According to r2SCAN, FeSbO4 (ferric antimonate) [Cmmm, no. 65] has a volume of 11.1 Å³ per atom. According to r2SCAN, Sn2Ni4SeS5 [Cm] has a volume of 17.4 Å³ per atom. According to r2SCAN+rVV10, VSn2 [P6_222, no. 180] has a volume of 19.5 Å³ per atom. Experimentally, VSn2 (Fddd) has a volume of 20.24 Å³/atom (diffraction). At the PET-OMAD-S (machine-learned potential) level, TiPdZnAl [F-43m] shows a volume of 14.6 Å³ per atom.